Simulation summary

With r2SCAN+rVV10, we obtain for CdIn2GeO6 in P-6m2 (at 2.5 GPa) a theoretical band gap of 0.00 eV.
Calculations on RuCu2Al6 in I4/mmm (P = 3 GPa) with LDA yield a volume of 15.3 Å³/atom.
With PBE, we obtain for Li2TiWO6 in R3 (remark: doubtful) a mean electron effective mass of 1.43 m_e.
With SevenNet-0 (machine-learned potential), we obtain for MgZnSn2O6 in R3 (P = 4 GPa) a volume of 11.5 Å³/atom.
Calculations on HfVO4 in Pmc2_1 with LDA yield a lattice constant a of 3.810 Å, a lattice constant b of 9.054 Å, a lattice constant c of 5.829 Å, a density of 4.846 g/cm³, a mean distance to the nearest neighbour of 1.855 Å and a shortest distance from Hf to its first shell of neighbours of 1.906 Å.
Calculations on ScVBr6 in P-31m (+2% uniaxial strain along [1-100], other dimensions held) with optB88-vdW yield a density of states within about 0.2 eV of the Fermi level of 0.742 states/eV per atom, a spin polarisation near the Fermi level of 100 % and a largest spin moment on one atom of 1.901 μB.
Calculations on WCoSi in Pnma with PBE (remark: doubtful: the average over energy may be far from the value at the Fermi level itself, and can even change the other way) yield a density of states within about 0.4 eV of the Fermi level of 0.715 states/eV per atom.
Calculations on FeAl in Pm-3m (-1% biaxial strain in the (110) plane) with PBEsol (remark: doubtful) yield a strain normal to the (110) plane of 0.565 %.
With PBEsol, we obtain for MnS in Cmc21 a lattice constant a of 3.815 Å, a lattice constant b of 6.418 Å, a lattice constant c of 6.322 Å, a density of 3.733 g/cm³, a mean distance to the nearest neighbour of 2.315 Å and a shortest distance from S to its first shell of neighbours of 2.315 Å. As measured, MnS (Fm-3m) has a density of 4 g/cm³.
With LDA, we obtain for Pd in Fm-3m a bulk modulus of 228 GPa. In the lab, Pd (Fm-3m) shows a bulk modulus of 195 GPa (corrected for zero-point effects).
With PBE, we obtain for PdCoB2 in I-4m2 a density of 8.457 g/cm³, a mean distance to the nearest neighbour of 1.988 Å, a lattice constant a of 3.088 Å, a lattice constant c of 15.40 Å and a mean distance from the Pd site to its 7 nearest neighbours of 2.360 Å.
Calculations on 3C-silicon carbide with LDA (remark: doubtful: it includes the strain energy of another functional's geometry) yield a formation energy of -0.29 eV/atom. Experiment gives SiC (F-43m) a formation enthalpy of -66.9 kJ/mol (3C, 300 K).
With r2SCAN, we obtain for thiospinel iron thioindate (under uniaxial strain of +3.6% in the [001] direction) a theoretical band gap of 0.00 eV. Measurements on unstrained FeIn2S4 (alloy, Fd-3m) find a band gap of 1.46 eV (20 K, optical transmission).
With rev-vdW-DF2, we obtain for Mo2SeTe3 in P-6m2 (-1% biaxial strain in the (0001) plane) a volume of 23.7 Å³/atom.
Calculations on BeZnTe2 in P3m1 with MACE-MPA-0 (machine-learned potential) yield a formation energy of -0.41 eV/atom.
Calculations on Ge7S2Se5 in C2/m with PBEsol yield a volume of 20.7 Å³/atom.
Calculations on Na2H2OTe in Pm (under uniaxial strain of -2% in the [010] direction) with PBEsol yield an energy relative to the unstrained cell of 0.956 meV/atom and a uniaxial stress, positive in tension of -0.777 GPa.
With PBE, we obtain for NaTl-type LiIn (remark: without LO-TO splitting) a highest zone-center phonon frequency of 266 cm-1.
With PET-OMat-S (machine-learned potential), we obtain for YMnC in P4/nmm a bulk modulus of 103 GPa.
Calculations on HfCoNi2Si4 in Pm with PET-OMat-S (machine-learned potential) yield a volume of 13.2 Å³/atom.
Calculations on rock-salt tin monoselenide in Fm-3m with RPBE (remark: doubtful: the k-points may have missed a band edge, or a crossing of bands) yield a theoretical band gap of 0.39 eV. When SnSe (orthorhombic distorted rocksalt) is measured, the band gap is 0.9 eV.
Calculations on Ge3Si2 in R3m ((0001) in-plane biaxial strain of -2.4%) with PBE yield a strain normal to the (0001) plane of 0.891 %.
With LDA, we obtain for TlPbI3 in Pm-3m a theoretical band gap of 1.24 eV. Experimentally, TlPbI3 (Cmcm) has a band gap of 2.25 eV (single crystal).
Calculations on Ge2V2Te5 in P-3m1 with r2SCAN yield a theoretical band gap of 0.00 eV.
With r2SCAN, we obtain for Cs2PbCdBr6 in P4/mmm a volume of 38.1 Å³/atom.
With r2SCAN+D3(BJ), we obtain for B2NP in P-6m2 a theoretical band gap of 0.58 eV.
With AM05, we obtain for gallium(III) oxide (Ga2O3) in P-3m1 (remark: doubtful: it includes the strain energy of another functional's geometry) a formation energy of -1.69 eV/atom. Measurements on Ga2O3 (C2/m) find a formation enthalpy of -1089 kJ/mol (298 K, Kubaschewski thermochemical tables).
Calculations on NbVCN in Pmm2 with PET-OMat-S (machine-learned potential) (remark: without LO-TO splitting) yield a highest zone-center phonon frequency of 624 cm-1.
Calculations on Ag3Sb in Pmm2 (+1.6% uniaxial strain along [100]) with WC yield a density of states within about 0.2 eV of the Fermi level of 0.292 states/eV per atom and a mean Fermi velocity of 8.905 10⁵ m/s.
Calculations on YTiO3 in Pm-3m with PBE yield a density of 5.228 g/cm³, a mean distance to the nearest neighbour of 2.104 Å, a lattice constant a of 3.886 Å and a mean distance from the Ti site to its 6 nearest neighbours of 1.943 Å.
With r2SCAN, we obtain for Si2GeO6 in C2 (+0.8% biaxial strain in the (010) plane) a theoretical smallest direct gap of 5.330 eV.
With PBE, we obtain for La4HfTi3O14 in R-3m ((0001) in-plane biaxial strain of -1.2%) (remark: doubtful) a mean electron effective mass of 1.17 m_e.